Simulation summary

| Crystal | Space group | System | Method | Result | experimental value |
|---|---|---|---|---|---|
| gamma-MgH2 | - | - | the RPA on two polymorphs | change in the energy above the starting phase on going from DFT to RPA 0.0 meV/atom; E_RPA − E_RPA(start) 0.0 meV/atom; RPA lowering of the energy relative to the starting structure 0.0 meV/atom | - |
| GdRuGa3 | Pm-3m | - | r2SCAN | modulus of rigidity (G) 65 GPa; Young modulus 165 GPa | - |
| GaYF6 | #163 | - | PBE | ΔHf -3.3 eV/atom | - |
| ZnCsSb2 | #129 | - | PBE | mean atomic volume 35 Å³ per atom | - |
| Cr2TeO6 | #18 | - | r²SCAN+U | net spin moment 0.0 μ_B/atom | - |
| CoMn2As | #141 | - | r2SCAN | net spin moment 0.3 μ_B/atom | - |
| ErB2C2 | P4/mbm | - | PBE | mean atomic volume 10 Å³ per atom | volume = 9.97 Å³/atom (diffraction) |
| FeBa6O7 | #71 | transition: Néel | r²SCAN+U fit to orders | Curie–Weiss temperature ΘCW from exchange parameters fitted to magnetic orderings -289 K; width of the magnon spectrum from mapping the energies of magnetic orders onto a spin model 39 meV; spin-wave velocity (total-energy mapping) 21.6 km/s | - |
| VTiCsF6 | #74 | transition: Curie | r²SCAN fit to orders, mean field | Curie temperature TC in the mean-field approximation (energy-mapping method) 132 K | - |
| ferroelectric NaNO2 | - | - | r2SCAN | ion-clamped dielectric constant (r²SCAN) 2.14 | - |
| IrNaRb2H6 | #225 | - | r²SCAN+rVV10 | mean atomic volume 14 Å³ per atom | - |
| IrZn | P63/mmc | - | r2SCAN | bulk elastic modulus 233 GPa | - |